First-principles data

We ran DFT (PBEsol) on Zn5HgSe3Te3 in P3m1 and found that its mass per unit volume is 6.051 g/cm3, its average nearest-neighbor distance is 2.519 Å, its a is 4.192 Å, its lattice parameter c is 20.68 Å and its mean distance d_avg of the 4 nearest atoms from the Zn site is 2.556 Å. We ran SOGGA11 on Zr4Fe7Ge6 in Im-3m (+4.5% biaxial strain in the (001) plane) (remark: doubtful) and found that its mean density of states in a window of roughly ±0.4 eV centred on EF is 0.921 states/eV per atom, its spin polarization ratio near the Fermi energy is -21.32 % and its largest local magnetic moment (spin contribution) is 1.532 μ_B. We ran DFT (PBEsol) on CaGa2Se2Te2 in Cccm (+3.6% biaxial strain in the (001) plane) and found that its V/N is 29.0 Å^3/atom. When Fe5RhPt2 in I4/mmm (+1% biaxial strain in the (001) plane) is calculated with DFT (PBEsol), the V/N is 12.8 Å^3/atom. We ran LAK on CdNb2O6 in C2/m and found that its onset of the high-absorption region (α ≥ 10/μm) is 4.619 eV, its reflectance R at λ = 589 nm is 14.43 %, its RI at 589 nm is 2.225, its absorption index k at 589 nm is 0.000, its RI at 193 nm is 2.112 and its absorption index k at 193 nm is 1.481. We ran DFT (PBEsol) on PtNi2Ge4 in R-3m and found that its mean density of states in a window of roughly ±0.2 eV centred on EF is 0.340 states/eV per atom. When Na2SeO4 in Cmcm (+1.5% uniaxial strain along [010]) is calculated with HSE06@PBE, the calculated min. direct gap is 5.610 eV. We ran MACE-MPA-0 (machine-learned potential) on Li2ZnBr2I2 in P1 (-1% uniaxial strain along [010]) and found that its V/N is 32.8 Å^3/atom. We ran DFT (PBEsol) on V2MoO6 in P-31m (+1.2% biaxial strain in the (0001) plane) and found that its mean density of states in a window of roughly ±0.2 eV centred on EF is 0.450 states/eV per atom, its spin polarization ratio near the Fermi energy is 46.74 %, its largest local magnetic moment (spin contribution) is 1.329 μ_B, its energy difference ΔE with respect to the unstrained lattice is 2.708 meV atom⁻¹ and its average in-plane stress (σxx + σyy)/2 (tensile > 0) is 4.017 GPa. We ran WC on Mn5Ge in R32 (remark: not the ground state; doubtful: it includes the strain energy of another functional's geometry) and found that its E_form is -0.02 eV per atom. We ran HSE06+D3 on alpha-CO in P213 and found that its a is 5.607 Å, its mass per unit volume is 1.055 g/cm3 and its average nearest-neighbor distance is 1.131 Å. Experimentally, CO (P213) has a = 5.64 Å (X-ray diffraction) and a density of 1.05 g/cm³ (solid, corrected to 0 K). When ordered Co3PtSi0.5Ge1.5 in P3m1 is calculated with DFT (PBEsol), the mass per unit volume is 11.28 g/cm3, the average nearest-neighbor distance is 2.362 Å, the a is 3.952 Å, the lattice parameter c is 10.77 Å and the mean first-shell distance ⟨R⟩ for the Pt site is 2.784 Å.